Pa2MgO6 (#71) | r²SCAN+U | formation energy: -3.76 eV/atom
ZnNi2F6 (P42/mnm) | r²SCAN, Reuss's bound at 300 K | Reuss bulk modulus at 300 K by r2SCAN: 117 GPa
UCuCa2O6 (#10) | r²SCAN+U | largest atomic moment: 0.47 μB | magnetisation: 0.00 T | lead of parallel spins over the best other order: -35 meV per magnetic atom
KNiO2 (C2/m) | r²SCAN+rVV10 (remark: the magnetic order is undecided) | magnetic moment: 0.25 μB/atom
L21 GaTaNi2 | r²SCAN+rVV10 | calculated band gap: 0.00 eV
α-SnS (Pnma) | r²SCAN+rVV10 | density: 5.10 g/cm³ | energy above competing phases: -87 meV/atom | cohesive energy: 3.79 eV/atom [experimental value: density = 5.08 g/cm³ (orthorhombic), cohesive energy = 682 kJ/mol, or 3.53 eV per atom (heats of formation)]
FeBaTeO6 (#149) | r²SCAN+U | volume: 14.9 Å³/atom
BeFe2W (#225) | GGA-PBEsol | magnetic moment: 0.00 μB/atom
Ti3MoAl4 (I4/mmm) | r²SCAN | volume: 15.7 Å³/atom
ordered Cs0.75Rb0.25Pb (#63) | HSE | calculated band gap: 0.44 eV
Rh2KS2 (#139) | GGA-PBE | density: 5.06 g/cm³ | energy above competing phases: 103 meV/atom | cohesive energy: 4.19 eV/atom | states at Fermi level: 0.92 per eV per atom
RbFeCl4 (rubidium tetrachloroferrate(III)) (#63) | r²SCAN+U+rVV10 | calculated band gap: 1.93 eV
KLi2CuO2 (C2/m) | HSE | calculated band gap: 3.60 eV
YLiCs2F6 (#225) | r²SCAN0 | formation energy: -3.65 eV/atom
SnTlNi3S2 (#166) | r²SCAN (remark: the magnetic order is undecided) | largest atomic moment: 0.27 μB | magnetisation: 0.09 T | size of the spin polarisation at Fermi level: 17 % | lead of parallel spins over the best other order: 3 meV per magnetic atom
AlFe7 (#229) | GGA-PBE | formation energy: -0.08 eV/atom
In2Co (#70) | GGA-PBE | shear modulus: 28.9 GPa | Young's modulus: 78 GPa
K4Ge2Os2O11 (#166) | r²SCAN | density: 5.53 g/cm³ | energy above competing phases: 108 meV/atom | cohesive energy: 4.67 eV/atom
Mn2CdTe4 (#227) | r²SCAN | density: 5.90 g/cm³ | energy above competing phases: 47 meV/atom | cohesive energy: 2.83 eV/atom | states at Fermi level: 0.42 per eV per atom
RhEuB (#129) | r²SCAN | magnetic moment: 0.00 μB/atom
Sn4Pt (#68) | r²SCAN | volume: 23.9 Å³/atom [experimental value: volume = 23.39 Å³/atom (diffraction)]
TlNiCl3 (P63/mmc) | HSE | calculated least direct gap: 4.29 eV
Cu5F14 (#2) | r²SCAN | volume: 11.6 Å³/atom
ordered Cs0.25Rb0.25Na0.5H (#99) | HSE | calculated band gap: 3.56 eV
NiCoK4P4 (#12) | r²SCAN+rVV10 | formation energy: -0.51 eV/atom
Mo2LuCsO8 (#164) | HSE | calculated least direct gap: 5.73 eV | density: 4.04 g/cm³ | energy above competing phases: -28 meV/atom
TaKN2 (#33) | HSE | calculated least direct gap: 3.66 eV [experimental value: TaKN2 (Pbca): band gap = 2.5 eV (powder, diffuse reflectance)]
NdTaO4 (neodymium tantalate) (#62) | r²SCAN+rVV10 | volume: 13.4 Å³/atom [experimental value: NdTaO4 (C2/c): volume = 13.12 Å³/atom (diffraction)]
Fe2VO5 (P4122) | r²SCAN+U | largest altermagnetic splitting: 0.46 eV | mean altermagnetic splitting: 0.165 eV | lead of the best altermagnetic order over the best other: 20.7 meV per magnetic atom
ZnSrSi (#194) | r²SCAN+rVV10 | volume: 23.5 Å³/atom
Sn5Cs2Br12 (#65) | r²SCAN+rVV10 | share of Sn s in the valence edge: 33 %
CuZr2Sb3 (#115), compare: mixture | LDA against the same mixture | energy in LDA above the mixture of its competing phases: 68 meV per atom